First-principles data

When In2BAs2Sb (Imm2) is calculated with r2SCAN, the calculated band gap is 0.35 eV.

When wolframite TaInO₄ is calculated with optB88-vdW, the calculated band gap is 3.69 eV.

When Y2AgAuTe (P-6m2) (at 6 GPa) is calculated with HISS, the calculated band gap is 0.00 eV.

We ran PBEsol+U on ZnAuCuGeS₄ (I-4) and found that its calculated band gap is 0.52 eV.

We ran M06-SX on Mg2Zn3SSe4 (R3m) and found that its calculated band gap is 2.83 eV.

In the lab, unstrained Sn2Rh (C16, I4/mcm) shows a band gap of 0 eV (a metal, no gap). When Sn₂Rh (I4/mcm) (-1% (001) biaxial strain) is calculated with HISS, the calculated band gap is 0.00 eV.

We ran HSE06 on YNiSb (F-43m) and found that its calculated band gap is 0.46 eV.

We ran LDA on ordered Cd₀.₆₂₅Hg₀.₃₇₅S (P3m1) (-2% (0001) biaxial strain) (remark: doubtful: the gap is so narrow that the bands may be crossed or inverted) and found that its calculated band gap is 0.11 eV.

In experiments on Si (cubic, Fd-3m) at ambient pressure, the band gap is 1.12 eV (298 K). We ran LAK on Si (C2/m) (at a pressure of 1 GPa) and found that its calculated band gap is 0.68 eV.

We ran HSE06 on LiBaP (P4/nmm) (on the lattice of LiBaAs) and found that its calculated band gap is 1.06 eV.

When Ni₁₀CrV (C2/m) is calculated with optB86b-vdW, the calculated band gap is 0.00 eV.

We ran PBEsol on NiAu₅ (P4/mmm) and found that its calculated band gap is 0.00 eV.

We ran HSE06 on Ga₃P₂As (P-4m2) and found that its calculated band gap is 2.03 eV.

We ran HSE12s on BiInMg₂ (P4/mmm) and found that its calculated band gap is 0.00 eV.

When ordered Sn₀.₇₅Ge₀.₂₅O₂ (P-4m2) (-1% (110) biaxial strain) is calculated with WC, the calculated band gap is 1.11 eV.

Measurements on InAgSe2 (I-42d) find a band gap of 1.18 eV. When tetragonal InAgSe₂ is calculated with HSE06, the calculated band gap is 0.96 eV.

When PbCa₃F₈ (Pm-3m) (+0.8% (001) biaxial strain) is calculated with LDA, the calculated band gap is 4.74 eV.

When YLaO₃ (P2₁/m) is calculated with r2SCAN, the calculated band gap is 3.23 eV.

We ran CAM-B3LYP on Al2NP (P3m1) and found that its calculated band gap is 3.60 eV.

When PbF₄ (I4/mmm) (+0.5% (001) biaxial strain) is calculated with LDA, the calculated band gap is 1.87 eV.

When ordered Mg₀.₇₅Zn₀.₂₅O (Pm-3m) is calculated with MS2, the calculated band gap is 2.43 eV.

We ran r2SCAN+D3(BJ) on Cs₆OPo₂ (P-3m1) and found that its calculated band gap is 1.91 eV.

We ran HSE06 on Be₂Li₂PAs (P4mm) and found that its calculated band gap is 1.69 eV.

Experiment gives unstrained Ag2SrSiS4 (tetragonal Ag2BaGeS4 type, I-42m) a band gap of 2.08 eV (powder, diffuse reflectance). When Ag₂SrSiS₄ (I222) (in the BaAg₂SiS₄ lattice) is calculated with optB88-vdW, the calculated band gap is 0.78 eV.

We ran HSE06 on SnRhV (F-43m) and found that its calculated band gap is 1.30 eV.

We ran PBEsol on PdCoFe₂ (C2/m) and found that its calculated band gap is 0.00 eV.

When CaSrRa₂Br₈ (C2/m) is calculated with DSH, the calculated band gap is 6.64 eV.

We ran r2SCAN on In3B2P4Sb (R3m) and found that its calculated band gap is 0.00 eV.

When Pb2P2Te5 (P-3m1) is calculated with HSE06, the calculated band gap is 0.54 eV.

When LaTeO₃F (P-1) (+1% [100] uniaxial strain) is calculated with HSE06, the calculated band gap is 5.05 eV.

We ran r2SCAN on Ta2ZnAl (Amm2) (+3% biaxial strain in the (001) plane, other dimensions held) and found that its calculated band gap is 0.00 eV.

When PdAu (R-3m) is calculated with r2SCAN, the calculated band gap is 0.00 eV.